| Formula | Space group | System | expt. | Method | Result |
|---|---|---|---|---|---|
| GaSi₃C₃N | Pm | - | - | PBEsol on HSE06 bands + SOC | direction-averaged μe at 300 K 631.7 cm² V⁻¹ s⁻¹; isotropically averaged hole mobility (T = 300 K) 209.6 cm² V⁻¹ s⁻¹ |
| Ba3S2Te | P-3m1 | - | - | PBEsol on HSE06 bands + SOC | direction-averaged μe at 300 K 40.67 cm² V⁻¹ s⁻¹; ab-plane electron mobility μe at T = 300 K 41.08 cm² V⁻¹ s⁻¹; μe,∥c (300 K) 39.86 cm² V⁻¹ s⁻¹ |
| half-Heusler PdScSb | F4̄3m | - | - | PBEsol on HSE06 bands + SOC | direction-averaged μe at 300 K 95.57 cm² V⁻¹ s⁻¹; isotropically averaged hole mobility (T = 300 K) 610.7 cm² V⁻¹ s⁻¹ |
| InIrZrMg | F4̄3m | - | - | PBEsol on HSE06 bands + SOC | direction-averaged μe at 300 K 42.48 cm² V⁻¹ s⁻¹; isotropically averaged hole mobility (T = 300 K) 92.93 cm² V⁻¹ s⁻¹ |
| AlN | F-43m | +1% biaxial strain in the (001) plane | unstrained AlN (P63mc): electron mobility = 425 cm²/(V s); unstrained AlN (wurtzite, P63mc): hole mobility = 14 cm²/(V s) (highest value) | PBEsol on HSE06 bands + SOC | direction-averaged μe at 300 K 760.9 cm² V⁻¹ s⁻¹; directionally averaged electron mobility in the plane of the applied strain at T = 300 K 846.8 cm² V⁻¹ s⁻¹; mobility of electrons along the normal to the strained plane at T = 300 K 589.1 cm² V⁻¹ s⁻¹; isotropically averaged hole mobility (T = 300 K) 35.06 cm² V⁻¹ s⁻¹; μp (∥ strained plane, avg., 300 K) 32.45 cm² V⁻¹ s⁻¹; hole mobility μ⊥ at 300 K (perpendicular to the strain plane) 40.27 cm² V⁻¹ s⁻¹ |
| delafossite silver aluminate | R3̄m | biaxially strained by -1.5% in the (101̄0) plane | - | PBEsol on HSE06 bands + SOC | direction-averaged μe at 300 K 88.50 cm² V⁻¹ s⁻¹; directionally averaged electron mobility in the plane of the applied strain at T = 300 K 105.8 cm² V⁻¹ s⁻¹; mobility of electrons along the normal to the strained plane at T = 300 K 53.96 cm² V⁻¹ s⁻¹ |
| MgSe₂ | Pnnm | - | - | PBEsol on HSE06 bands + SOC | direction-averaged μe at 300 K 120.4 cm² V⁻¹ s⁻¹; isotropically averaged hole mobility (T = 300 K) 33.94 cm² V⁻¹ s⁻¹ |
| tin monosulfide | Pnma | - | electron mobility = 8.3 cm²/(V s) (polycrystal, n-type, grain-boundary scattering present), hole mobility = 90 cm²/(V s) (295 K) | PBEsol on HSE06 bands + SOC | direction-averaged μe at 300 K 308.1 cm² V⁻¹ s⁻¹; longitudinal electron mobility (parallel to stress, 300 K) 241.8 cm² V⁻¹ s⁻¹; mean transverse electron mobility (⊥ to the loading axis, 300 K) 341.2 cm² V⁻¹ s⁻¹; isotropically averaged hole mobility (T = 300 K) 264.0 cm² V⁻¹ s⁻¹; 300 K mobility of holes in the loading direction 309.7 cm² V⁻¹ s⁻¹; mean hole mobility transverse to the applied stress at 300 K 241.2 cm² V⁻¹ s⁻¹ |
| InAl3N4 | Pm | +1% biaxial strain in the (010) plane | - | PBEsol on HSE06 bands + SOC | direction-averaged μe at 300 K 701.9 cm² V⁻¹ s⁻¹; directionally averaged electron mobility in the plane of the applied strain at T = 300 K 688.0 cm² V⁻¹ s⁻¹; mobility of electrons along the normal to the strained plane at T = 300 K 729.8 cm² V⁻¹ s⁻¹; isotropically averaged hole mobility (T = 300 K) 46.31 cm² V⁻¹ s⁻¹; μp (∥ strained plane, avg., 300 K) 14.71 cm² V⁻¹ s⁻¹; hole mobility μ⊥ at 300 K (perpendicular to the strain plane) 109.5 cm² V⁻¹ s⁻¹ |
| zinc-blende magnesium selenide | - | biaxially strained by -0.8% in the (001) plane | - | PBEsol on HSE06 bands + SOC | direction-averaged μe at 300 K 315.5 cm² V⁻¹ s⁻¹; directionally averaged electron mobility in the plane of the applied strain at T = 300 K 315.6 cm² V⁻¹ s⁻¹; mobility of electrons along the normal to the strained plane at T = 300 K 315.4 cm² V⁻¹ s⁻¹; isotropically averaged hole mobility (T = 300 K) 15.85 cm² V⁻¹ s⁻¹; μp (∥ strained plane, avg., 300 K) 16.72 cm² V⁻¹ s⁻¹; hole mobility μ⊥ at 300 K (perpendicular to the strain plane) 14.11 cm² V⁻¹ s⁻¹ |
| Al3P2As | I-4m2 | +3% biaxial strain in the (001) plane | - | PBEsol on HSE06 bands + SOC | direction-averaged μe at 300 K 544.2 cm² V⁻¹ s⁻¹; directionally averaged electron mobility in the plane of the applied strain at T = 300 K 687.3 cm² V⁻¹ s⁻¹; mobility of electrons along the normal to the strained plane at T = 300 K 258.1 cm² V⁻¹ s⁻¹; isotropically averaged hole mobility (T = 300 K) 350.6 cm² V⁻¹ s⁻¹; μp (∥ strained plane, avg., 300 K) 280.3 cm² V⁻¹ s⁻¹; hole mobility μ⊥ at 300 K (perpendicular to the strain plane) 491.1 cm² V⁻¹ s⁻¹ |
| Mg₂SrP₂ | P3̄m1 | - | - | PBEsol on HSE06 bands + SOC | direction-averaged μe at 300 K 87.59 cm² V⁻¹ s⁻¹; ab-plane electron mobility μe at T = 300 K 115.5 cm² V⁻¹ s⁻¹; μe,∥c (300 K) 31.67 cm² V⁻¹ s⁻¹; isotropically averaged hole mobility (T = 300 K) 49.89 cm² V⁻¹ s⁻¹; basal-plane hole mobility at 300 K 53.24 cm² V⁻¹ s⁻¹; c-axis hole mobility at 300 K 43.20 cm² V⁻¹ s⁻¹ |